{"formula": "orthorhombic TiTaW4", "sg": "Cmmm", "xc": "HSE06 hybrid DFT", "volume per atom [Å3/atom]": 16.1}
{"formula": "quaternary Heusler TiFeCoAl", "xc": "DFT (PBEsol)", "modulus of rigidity (Hill average) [GPa]": 133.6, "VRH Young's modulus [GPa]": 329.7, "single-crystal elastic constant C11 [GPa]": 388.5, "single-crystal elastic constant C12 [GPa]": 115.9, "single-crystal elastic constant C44 [GPa]": 131.8, "VRH Poisson's ratio": 0.234}
{"formula": "tetragonal HfPt2Ag", "sg": "I4/mmm", "xc": "PET-OMat-S (machine-learned potential)", "bulk modulus K [GPa]": 188}
{"formula": "orthorhombic ordered CdS0.25Se0.5Te0.25", "sg": "Pmm2", "xc": "r2SCAN meta-GGA", "formation energy per atom [eV per atom]": -0.71}
{"formula": "orthorhombic Hf2Mo", "sg": "Cmcm", "case": "uniaxially strained by -1% along [010]", "xc": "optB86b-vdW", "DOS within ~0.2 eV of E_F [states/eV per atom]": 1.102}
{"formula": "HgPb3Se4", "sg": "P-43m", "xc": "r2SCAN+rVV10+SOC", "volume per atom [Å3/atom]": 36.4}
{"formula": "orthorhombic LaCePt2In6", "sg": "Amm2", "xc": "DFT-LDA", "remark": "doubtful: it includes the strain energy of another functional's geometry", "formation energy referenced to the I4mm phases of LaPtIn3 and CePtIn3 [meV atom⁻¹]": 0.312}
{"formula": "hexagonal Fr3OBr", "sg": "P6_3/mmc", "xc": "DFT (PBEsol)", "single-crystal elastic constant C11 [GPa]": 25.32, "single-crystal elastic constant C12 [GPa]": 8.59, "single-crystal elastic constant C13 [GPa]": 4.69, "single-crystal elastic constant C33 [GPa]": 28.71, "single-crystal elastic constant C44 [GPa]": -0.50, "maximum zone-centre phonon frequency ω_max of the modelled cell [cm-1]": 308.0}
{"formula": "cubic Sc4N3", "sg": "Pm-3m", "xc": "PET-MAD-S 1.6 (machine-learned potential)", "modulus of rigidity (Hill average) [GPa]": 145.1, "VRH Young's modulus [GPa]": 338.8, "single-crystal elastic constant C11 [GPa]": 360.5, "single-crystal elastic constant C12 [GPa]": 74.39, "single-crystal elastic constant C44 [GPa]": 146.5, "VRH Poisson's ratio": 0.167}
{"formula": "Mn4Pd", "sg": "I4/mmm", "xc": "PET-OMat-S (machine-learned potential)", "remark": "not the ground state", "formation energy per atom [eV per atom]": 0.02}
{"formula": "FrKI2", "sg": "R-3m", "case": "+3% biaxial strain in the (0001) plane", "xc": "PET-MAD-S 1.6 (machine-learned potential)", "elastic strain energy [meV atom⁻¹]": 3.133, "avg. in-plane stress (+ = tension) [GPa]": 0.227}
{"formula": "Te5Se3O18", "sg": "R3", "xc": "DFT-LDA", "electron effective mass [m0]": 1.69}
{"formula": "anticotunnite lithia", "case": "uniaxially strained by +1% along [010]", "xc": "PET-OMat-S (machine-learned potential)", "volume per atom [Å3/atom]": 7.9, "observed": "unstrained Li2O (Fm-3m): volume 8.23 Å³/atom (diffraction)"}
{"formula": "In2LuAlS6", "sg": "R3", "xc": "DFT (PBEsol)", "wavenumber of the lowest-lying optical phonon at the Brillouin zone centre (negative if imaginary) [cm-1]": 70.29, "mean electronic dielectric constant ε_∞": 8.235, "directionally averaged long-wavelength refractive index": 2.870, "n_e − n_o": -0.044}
{"formula": "tetragonal SrPtGe3", "sg": "I4mm", "case": "pressurized to 5 GPa", "xc": "HSE12", "DOS within ~0.2 eV of E_F [states/eV per atom]": 0.248}
{"formula": "orthorhombic WMoIrCo", "sg": "Pmmm", "case": "biaxially strained by -1.2% in the (001) plane", "xc": "PET-OMat-S (machine-learned potential)", "wavenumber of the lowest-lying optical phonon at the Brillouin zone centre (negative if imaginary) [cm-1]": 108.1}
{"formula": "tetragonal Zn2GeTe4", "sg": "I-42m", "case": "uniaxially strained by +1.5% along [100]", "xc": "MACE-MPA-0+D3(BJ) (machine-learned potential)", "volume per atom [Å3/atom]": 29.8}
{"formula": "Sc4AlC2Sb", "sg": "P-6m2", "xc": "DFT (PBEsol)", "bulk modulus K [GPa]": 98}
{"formula": "trigonal ordered Cs0.5Rb0.5ZnSb", "sg": "P-3m1", "xc": "DFT (PBEsol)", "single-crystal elastic constant C13 [GPa]": 7.96, "single-crystal elastic constant C33 [GPa]": 36.39, "single-crystal elastic constant C44 [GPa]": 12.06, "VRH Poisson's ratio": 0.225, "longitudinal sound velocity v_l (polycrystalline) [km s⁻¹]": 3.281, "transverse sound velocity v_t of the polycrystalline aggregate [km s⁻¹]": 1.956}
{"formula": "monoclinic Ta2CrTiMn2", "sg": "C2/m", "case": "using the Ta2CrMn2Co cell parameters", "xc": "HSE06 hybrid DFT", "calculated E_g [eV]": 0.00}
{"formula": "tetragonal RhIn2", "sg": "P4/mmm", "xc": "AM05", "volume per atom [Å3/atom]": 20.8}
{"formula": "monoclinic ordered Mg0.25Zn0.75S", "sg": "C2/m", "case": "using the MgCd3S4 cell parameters", "xc": "HSE06 hybrid DFT", "nearest-neighbor distance averaged over all atoms [angstrom]": 2.427, "average distance from the Zn site to its 6 nearest neighbors [angstrom]": 2.718}
{"formula": "Ga3AlAs2Sb2", "sg": "Pmm2", "xc": "MACE-MPA-0+D3(BJ) (machine-learned potential)", "remark": "without LO-TO splitting", "highest Γ-point phonon frequency [cm-1]": 328}
{"formula": "TiNb2C2", "sg": "R-3m", "xc": "HSE03", "calculated E_g [eV]": 0.00}